r2SCAN, against HSE06's band edges run on magnesium cadmium zinc sulfide (MgCdZn₂S₄) (I-4), Li_Zn defect finished: acceptor ionization energy ΔE_A from the valence band edge = 0.50 eV, deepest defect energy level (above the VBM or below the CBM, whichever is closer) = 0.50 eV
DFT-r2SCAN run on tin niobium oxide (SnNb₃O₆) (P6₃/mcm) finished: modulus of rigidity = 65 GPa, E = 166 GPa
DFT-r2SCAN run on Nb₂W₅C₄O₂N₂(10-13) surface (P6₃/mmc) (remark: perhaps lowered by a distortion) finished: γ_surf = 2.82 J/m2
DFT-HSE06 run on TlBO₃ (C2/c) finished: theoretical minimum direct energy gap = 2.64 eV, theoretical band gap with SOC = 2.58 eV
DFT-r2SCAN run on Re3TcC2 (P-3m1) finished: density = 16.44 g/cc, formation energy ΔE_cp relative to the most competing phases = -3 meV atom⁻¹, cohesive energy = 7.44 eV per atom, DOS(E_F) = 0.24 per eV per atom
DFT-r2SCAN run on Sr9Mg4Sb9 (Pbam) finished: enthalpy of formation = -1.11 eV per atom
r2SCAN+rVV10 run on BeCrV₅B₇As₂O₃₂ (P2) finished: density = 2.90 g/cc, formation energy ΔE_cp relative to the most competing phases = 39 meV atom⁻¹, cohesive energy = 5.87 eV per atom
DFT-HSE06 run on copper tungsten oxide (Cu₂WO₄) (P2/c) finished: theoretical minimum direct energy gap = 2.76 eV [experimental value: Cu2WO4 (P1): band gap 1.97 eV (powder, diffuse reflectance)]
DFT-r2SCAN run on NiSn3 (Cmce) finished: incompressibility = 70 GPa
DFT-r2SCAN run on Ti12Ta8PdPt2Au9C16 (P-3m1) finished: incompressibility = 212 GPa
a learned potential (on structures that it relaxed and DFT didn't) run on iron vanadate-II, ion: H, by: interstitial, directions: 1 finished: MLIP migration barrier of interstitial H along the lowest-energy path = 0.32 eV
r2SCAN+rVV10 run on La₃Ga₂O₂Br (I-4m2) finished: enthalpy of formation = -2.24 eV per atom
DFT-r2SCAN run on PbAl2S3 (P-3m1) finished: enthalpy of formation = -1.00 eV per atom
DFT-r2SCAN run on hafnium tantalum carbide (Hf₂TaC₃) (Immm), (103) face finished: γ_surf = 1.76 J/m2
DFT-r2SCAN run on tetragonal magnesium orthotitanate finished: mean atomic volume = 10.7 Å3/atom
DFT-r2SCAN run on copper aluminum antimonide (Cu₂₄Al₇Sb) (Imm2), (010) face finished: γ_surf = 1.39 J/m2